First-principles data

- 3R-NbS₂: vdW-DF3-opt2 cell volume per atom 19.1 Å³ per atom
- cubic CoReHf₂ (Fm3̄m, cubic), (211) facet: r2SCAN WF 3.72 eV
- orthorhombic Tl₃Pd₅ (Cmcm, orthorhombic), (010) facet: r2SCAN specific surface energy 0.98 J/m²
- Mg3SbN (Pm-3m): HSE06 theoretical energy gap 1.43 eV; vs lab value: Mg3SbN (Pm-3m): smallest direct gap = 1.3 eV (film, 295 K, optical absorption onset)
- KPt2Sn (Pmmn): r2SCAN shear modulus 18 GPa, Young's modulus E 46 GPa
- orthorhombic Pd₂MgAs (Pnma, orthorhombic): r2SCAN cell volume per atom 16.6 Å³ per atom
- trigonal Bi₂Se (P3̄m1, trigonal): r²SCAN+D4 ΔE_f -0.24 eV per atom
- tetragonal AlNiIO₆ (P4₂nm, tetragonal): r2SCAN cell volume per atom 10.0 Å³ per atom
- orthorhombic BiNi₂V (Cmcm, orthorhombic): r2SCAN calculated density 9.11 g cm⁻³, decomposition energy (negative if stable) 118 meV/atom, energy of cohesion 4.12 eV per atom, N(E_F) 0.64 per eV per atom
- NaAgPdCl4 (Pcca): r²SCAN+rVV10 ΔE_f -1.09 eV per atom
- NaLi17Cu9Sn9 (P3m1): r²SCAN+rVV10, with faces that a learned potential relaxed and DFT didn't energy of formation of a 5 nm nanocrystal based on surface slabs optimised with an ML potential instead of DFT -0.220 eV per atom
- Mo2Re2O13 (Cmc21): r²SCAN+U+rVV10 theoretical energy gap 0.00 eV
- orthorhombic ZnMo₆V₂Ti₂Ge₃C₈ (Aem2, orthorhombic): r2SCAN calculated density 7.45 g cm⁻³, N(E_F) 0.31 per eV per atom
- tetragonal PtBaSi₃ (I4mm, tetragonal), (001) facet: r2SCAN specific surface energy 0.96 J/m²
- hexagonal Nb₃AsS₃ (P6₃/m, hexagonal), (101̄0) facet: r²SCAN+rVV10 specific surface energy 1.12 J/m²
- monoclinic W₂Na₂O₇ (P2₁/c, monoclinic): HSE06 theoretical energy gap 3.65 eV